Simulation summary

BaCuH3 [Pm-3m] / r²SCAN / net magnetic moment μ: 0.00 μ_B/atom
Zn₂ZrO₄ (zinc zirconium oxide) [#166] / r2SCAN+rVV10 / atomic volume: 11.4 Å3/atom
intermetallic CaNiAl₄ [#63] / r²SCAN / calculated band gap: 0.00 eV
MgCd(SeCN)4 [P-1] / r²SCAN / E_f: 0.03 eV/atom
Li5Sr [P6/mmm] / GGA-PBEsol / E_f: 0.01 eV/atom
intermetallic ZrIrBe [#62] / GGA-PBEsol / calculated band gap: 0.00 eV
ClHSr [#129] / r²SCAN / density ρ: 3.51 g cm⁻³ / E_compound − E_competing phases: -49 meV per atom / atomization energy per atom: 3.63 eV/atom; vs measured: density = 3.48 g/cm³ (PbClF type, 298 K)
cubic Br₃CaCs / HSE / calculated smallest direct band-gap energy Eg,dir: 5.90 eV
Sc₅Zr₃In₄N₄ (scandium zirconium indium nitride) [#156] / GGA-PBEsol / density ρ: 6.24 g cm⁻³ / density of states at the Fermi energy: 0.35 per eV per atom
Ba₂HNbO₆Sr [#4] / r²SCAN / atomic volume: 15.3 Å3/atom
RbNa₃Mg₄F₁₂ (rubidium sodium magnesium fluoride) [#63] / GGA-PBEsol / static εr: 9.1
PbMgF₆ (lead magnesium fluoride) [#148] / r²SCAN / atomic volume: 13.7 Å3/atom; vs measured: volume = 13.88 Å³/atom (diffraction)